First-principles data

[GGA-PBEsol] Re2S3Se, sheet: electronic density of states near the Fermi level (within about 0.2 eV) = 0.251 states/eV per atom, in-plane ⟨Y2D⟩ = 113.8 N/m
[MS2] HfTaSnS6 (P3m1), at 4 GPa: electronic density of states near the Fermi level (within about 0.2 eV) = 0.240 states/eV per atom
[DFT-LDA] V2NbCN2 (Pm): electronic density of states near the Fermi level (within about 0.2 eV) = 0.250 states/eV per atom
[GGA-PBEsol] lead iron tantalate (P4/mmm) (remark: not the ground state): electronic density of states near the Fermi level (within about 0.2 eV) = 0.266 states/eV per atom, DOS spin polarization near EF = -50.99 %, largest atomic spin magnetic moment = 3.448 Bohr magnetons; vs observed: Pb2FeTaO6 (alloy, R3m): ordered moment 3.08 μB (for Fe, 10 K, neutron powder diffraction)
[WC] L10 NiFe (P4/mmm), +0.5% biaxial strain in the (001) plane: electronic density of states near the Fermi level (within about 0.2 eV) = 0.652 states/eV per atom, avg. Fermi velocity vF = 4.426 10⁵ m/s, DOS spin polarization near EF = -43.84 %, largest atomic spin magnetic moment = 2.622 Bohr magnetons; vs observed: unstrained Fe0.5Ni0.5 (alloy, Fm-3m): ordered moment 2.54 μB (single crystal, for Fe, 300 K, disordered, neutron scattering)
[TPSS] TaNb3As2P2 (Cm), +2% biaxial strain in the (001) plane (remark: doubtful): electronic density of states near the Fermi level (within about 0.2 eV) = 0.162 states/eV per atom
[GGA-PBEsol] Hf2N (P42/mnm), +1.2% biaxial strain in the (110) plane: electronic density of states near the Fermi level (within about 0.2 eV) = 0.426 states/eV per atom, E_strained − E_unstrained = 5.811 meV per atom, mean in-plane stress (negative in compression) = 5.172 GPa
[DFT-LDA] Pb2Ge (Fm-3m): electronic density of states near the Fermi level (within about 0.2 eV) = 0.321 states/eV per atom, avg. Fermi velocity vF = 8.439 10⁵ m/s, shear modulus (VRH average) = 4.48 GPa, Hill Young's modulus EH = 13.05 GPa, elastic tensor component C11 = 61.25 GPa, elastic tensor component C12 = 43.04 GPa